First-principles data

CoCu3Sn6 (P21/c), (001) surface, 18.2 Å film; HSE06; calculated E_gap 0.0 eV
mullite-type Al4Bi2O9, substitutional Ti impurity at the Bi site, 1 out of 4; HLE16; total spin moment per cell 1 Bohr magnetons; highest spin magnetic moment among all atomic sites 0.995 Bohr magnetons
triclinic Al2Au5 (#2), substitutional Sn impurity at the Al site, 1 out of 8; PBEsol; D(E) averaged from about 0.4 eV below to about 0.4 eV above EF 0.264 states/eV per atom
L12 Rh3V, substitutional Nb impurity at the vanadium site, 1 out of 8; PBEsol; D(E) averaged from about 0.4 eV below to about 0.4 eV above EF 0.716 states/eV per atom
FeCl3 (P1), Sn substituting for Fe (site 1 of 2), 1 in 8; SevenNet-l3i5+D3(BJ) (machine-learned potential); energy of substitution -1.0 eV
triclinic W2Ta2S7Te (#1), neutral W-site vacancy (6-fold site), 24-atom host supercell; rVV10 (remark: doubtful: it relaxed to a cell whose proportions differ from the given one's by over 8%); D(E) averaged from about 0.4 eV below to about 0.4 eV above EF 0.391 states/eV per atom
monoclinic AlCa2F8(100) surface (#12), 4.4 Å slab; HISS; calculated E_gap 0.0 eV
orthorhombic Al2Ga3P5(100) surface (#44), 5.8 Å slab; HSE06; CBM depth below vacuum 4.9 eV
PtAu (P4/nmm), neutral Au-on-Pt antisite, 36-atom cell; r²SCAN; average nearest-neighbor outward relaxation at the defect site 0.017 angstrom; maximum host-atom displacement 0.020 angstrom
orthorhombic TlO4Br (#62); r²SCAN; cell length a 9.187 angstrom; b 6.044 angstrom; unit cell dimension c 7.638 angstrom; density 5.455 g cm⁻³; average nearest-neighbor distance 1.847 angstrom; shortest interatomic distance 1.630 angstrom
tetragonal Ru2SrBGe2 (#123), neutral B-site vacancy, 24-atom host supercell; TASK; D(E) averaged from about 0.4 eV below to about 0.4 eV above EF 0.258 states/eV per atom
tetragonal Al4CuMn3 (#123), neutral Al-site vacancy (next to 4 Al, 4 Cu and 4 Mn), 32-atom host supercell; r²SCAN; average nearest-neighbor outward relaxation at the defect site -0.043 angstrom; maximum host-atom displacement 0.100 angstrom
Ba3In5 (P63/mmc), Pb substituting for In (3-fold site), 1 in 20; HSE06; D(E) averaged from about 0.4 eV below to about 0.4 eV above EF 0.404 states/eV per atom
scheelite-type BiLiF4; r²SCAN+D3(BJ)-ATM; atomic volume 13 Å^3/atom [measured: volume = 13.25 Å³/atom (diffraction)]
Zn2CuRh3, (010)-cut slab, slab thickness ca. 13 Å, Miller indices {110} in the underlying cubic lattice, Ni substitution at the outermost Cu positions; PBEsol; workfunction 5.1 eV
monoclinic BiLaRb2Se4 (#10), substitutional Zn impurity at the Bi site, 1 out of 4; r²SCAN; total spin moment per cell 1 Bohr magnetons; highest spin magnetic moment among all atomic sites 0.376 Bohr magnetons
orthorhombic Cu2Ba3O5 (#71); PBEsol+DMFT; highest long-lived on-site d-electron moment in the paramagnetic (PM) phase 0.160 Bohr magnetons; maximum equal-time d-shell moment 0.706 Bohr magnetons; quasiparticle mass enhancement 1.428
cubic Hg2Sb2O7 (#227), neutral Hg on the Sb site, 44-atom host supercell; PBEsol; D(E) averaged from about 0.4 eV below to about 0.4 eV above EF 0.347 states/eV per atom
tetragonal Zn2SrGe2(100) surface (#129), 8.7 Å slab; r²SCAN+SOC; workfunction 3.8 eV
Han purple (CuBaSi2O6) (#139); HSE06; calculated ε(lowest unoccupied) − ε(highest occupied) 3.726 eV; highest spin magnetic moment among all atomic sites 0.743 Bohr magnetons
monoclinic NiMoB2(110) surface (#11), 11.6 Å slab; r²SCAN; average nearest-neighbor distance 1.944 angstrom; film thickness (nucleus to nucleus) 10.95 angstrom; shortest interatomic distance 1.702 angstrom
cubic CuNaRb2F6 (#225), substitutional Ag impurity at the Cu site, 1 out of 4; PBEsol+U+D3; total spin moment per cell 4 Bohr magnetons; highest spin magnetic moment among all atomic sites 1.117 Bohr magnetons
chalcopyrite ZnSnP2 (I-42d), Si substituting for Sn, 1 in 8; r²SCAN; energy of substitution -0.3 eV
orthorhombic CoHfSi2(001) surface (#63), 13.6 Å slab; GAM (remark: doubtful: it includes the strain energy of another functional's geometry); surface energy per unit area 2.0 J/m²